First-principles data

[r2SCAN] tin vanadium oxide (SnVO4) (C2/c, monoclinic): volume = 15.7 Å³ per atom
[r2SCAN+rVV10] Ag3Se2TaTe2 (F-43m, cubic): volume = 30.6 Å³ per atom
[r2SCAN] yttrium magnesium nitride (Y3MgN3) (P4/mmm, tetragonal): volume = 15.8 Å³ per atom
[HSEsol] magnesium cadmium indium selenide (Mg6Cd2InSe9) (P1, triclinic): volume = 26.8 Å³ per atom
[r2SCAN] O6PoSr3 (P21/c, monoclinic): volume = 15.8 Å³ per atom
[r2SCAN] intermetallic CoPt (Cmcm, orthorhombic): volume = 13.3 Å³ per atom; vs observed: CoPt (P4/mmm): volume 13.34 Å³/atom (diffraction)
[r2SCAN] Cu2GeNbSiZr (I4mm, tetragonal): volume = 15.1 Å³ per atom
[r2SCAN] sodium titanium oxide (Na2Ti6O11) (C2/m, monoclinic): volume = 11.3 Å³ per atom
[r2SCAN+rVV10] FNZn2 (I-42d, tetragonal): volume = 13.0 Å³ per atom
[r2SCAN] calcium copper tantalum oxide (Ca2Cu3TaO6) (C2/m, monoclinic): volume = 14.2 Å³ per atom
[r2SCAN] Al2N4NaSn4Zr8 (Pm, monoclinic): volume = 19.6 Å³ per atom
[r2SCAN] Zn3Sn5Ge2P6 (I-43m): volume = 24.1 Å³ per atom
[r2SCAN] BaCu3MnN3 (P-6m2): volume = 14.8 Å³ per atom
[r2SCAN+U] LiMg14Ni4TcO20 (P21/m): volume = 9.3 Å³ per atom
[r2SCAN] LaScGe (P-62m): volume = 25.9 Å³ per atom
[r2SCAN] BaSi (Pnma): volume = 31.3 Å³ per atom; vs observed: BaSi (Cmcm): volume 30.97 Å³/atom (diffraction)
[r2SCAN] lanthanum gadolinium oxide (La2Gd4O9) (C2/m, monoclinic): volume = 15.3 Å³ per atom
[r2SCAN] BBe3InP4 (P-43m, cubic): volume = 16.1 Å³ per atom
[r2SCAN] vanadium aluminum boride (V15AlB16) (Pmm2, orthorhombic): volume = 9.0 Å³ per atom
[r2SCAN] C3In2N6 (P63/mcm, hexagonal): volume = 13.9 Å³ per atom
[r2SCAN+rVV10] CaCdP2S6 (C2, monoclinic): volume = 23.0 Å³ per atom
[r2SCAN+U] copper magnesium oxide (CuMg4O5) (P-1, triclinic): volume = 9.3 Å³ per atom
[r2SCAN] Na2WO4 (Cmcm): volume = 15.0 Å³ per atom; vs observed: Na2WO4 (Fd-3m): volume 13.59 Å³/atom (298 K, diffraction)
[r2SCAN] potassium magnesium molybdenum oxide (K2MgMo3O8) (R3m, rhombohedral): volume = 13.7 Å³ per atom